DFT results

1. HfZrTi₂N₂ (space group Pm), (1+1) SL: DFT (PBE) average volume per atom 14.2 Å³ per atom
2. ordered Si₀.₅Ge₀.₅ (space group Pmma), (4+4) SL: PET-OMat-S (machine-learned potential) average volume per atom 22.0 Å³ per atom
3. Cd₃STeSe (space group Pmm2), (2+2) SL: DFT (PBEsol) average volume per atom 28.9 Å³ per atom
4. MgFeS₂O₈ (space group C2/m), (1+1) SL: DFT (PBE) average volume per atom 11.7 Å³ per atom
5. CaBrCl (space group P2₁2₁2), (2+2) SL: DFT (PBEsol) average volume per atom 29.7 Å³ per atom
6. NbWSe₂Te₂ (space group P3m1): DFT-LDA average volume per atom 22.6 Å³ per atom
7. Sc2Ta2AuAg (space group Cm): DFT (PBE) average volume per atom 19.3 Å³ per atom
8. AlGaAsP (space group Pmm2), (2+2) SL: DFT (PBE) average volume per atom 22.2 Å³ per atom
9. ZrNbCN (space group P4/nmm), (2+2) SL: MACE-MPA-0 (machine-learned potential) average volume per atom 11.8 Å³ per atom
10. PdPtGeSi (space group P2₁), (2+2) SL: MACE-MPA-0 (machine-learned potential) average volume per atom 15.8 Å³ per atom
11. WMoSeSTe2 (space group P3m1), 2 + 2 superlattice: PBE+D3(BJ) average volume per atom 21.1 Å³ per atom
12. Li₂SrTaNbO₇ (space group I4mm), (1+1) SL: SevenNet-l3i5 (machine-learned potential) average volume per atom 12.3 Å³ per atom
13. PdNiSi₂ (space group Pmmn): optB88-vdW average volume per atom 13.5 Å³ per atom
14. YNiCo (space group Imma): MACE-MPA-0 (machine-learned potential) average volume per atom 15.4 Å³ per atom
15. InBAl2Sb2As2 (space group Pmm2): DFT (PBEsol) average volume per atom 24.3 Å³ per atom
16. NbWS3Te (space group P3m1), 1 + 1 superlattice: rev-vdW-DF2 average volume per atom 20.2 Å³ per atom
17. BaSrZr₂O₆ (space group P4/mmm): MACE-MPA-0+D3(BJ) (machine-learned potential) average volume per atom 14.9 Å³ per atom
18. CdHgTe2 (space group P2), 1 + 1 superlattice: DFT (PBE) average volume per atom 32.2 Å³ per atom
19. TiSnO₄ (space group P4̄2₁m), (2+2) SL: DFT-LDA average volume per atom 10.9 Å³ per atom
20. Li2TaNbO6 (space group R3), 1 + 1 superlattice: DFT (PBEsol) average volume per atom 10.5 Å³ per atom
21. WVSe2Te2 (space group P3m1): PBE+D3(BJ) average volume per atom 21.6 Å³ per atom
22. rutile SnO₂ (space group P4₂/mnm): rigid-ion Morse (force field) average volume per atom 12.0 Å³ per atom; vs expt.: volume 11.92 Å³/atom (diffraction)
23. ordered Ba₀.₅Sr₀.₅Cl₂ (space group P4/mmm), (1+1) SL: DFT (PBE) average volume per atom 31.3 Å³ per atom
24. 2H-GaP: DFT-LDA average volume per atom 20.1 Å³ per atom; vs expt.: GaP (F-43m): volume 20.24 Å³/atom (diffraction)